Compound; Symmetry; System; Method; Calculated VBM–CBM gap [eV]; experiment
Pb4SiC3; P3m1; at a pressure of 6 GPa; PBE; 0.0; -
Y2HfGeO7; Cm; +1.6% uniaxial strain along [010]; GW (G₀W₀@PBE); 6.1; -
HfTiS4; -; atomically thin sheet; PBE; 0.5; -
Y3Au3Sb4; I-43d; +1.2% biaxial strain in the (001) plane; r2SCAN; 0.7; -
HfTaNb2Si8; Imm2; -; PBEsol; 0.0; -
Hf3P2S3; P-62m; -0.5% biaxial strain in the (0001) plane; PBE; 0.0; -
MoS2; -; atomically thin sheet, +1.6% in-plane uniaxial strain perpendicular to the shortest lattice vector, other dimensions fixed; PBEsol; 1.7; -
Cu2SnS3; Cm; +2% uniaxial strain along [100]; PBEsol; 0.0; -
cubic BaTiO3; -; -; r2SCAN0; 4.2; band gap 3.41 eV (thermal gap from high-temperature equilibrium conductivity (above 600 C), conductivity minimum vs PO2)
NaBiS2; R-3m; +3% strain along the [11-20] axis, no transverse cell relaxation; PBE; 1.3; NaBiS2 (alloy, Fm-3m): band gap 1.4 eV (nanostructure, optical absorption)
SnSb2S2Te2; -; sheet; HSE06@PBE; 0.6; -
BaBiO2Cl; Cmcm; -2% equibiaxial strain in (001); HSEsol; 4.4; unstrained BaBiO2Cl (Cmcm): band gap 3.71 eV (powder, UV-vis diffuse reflectance)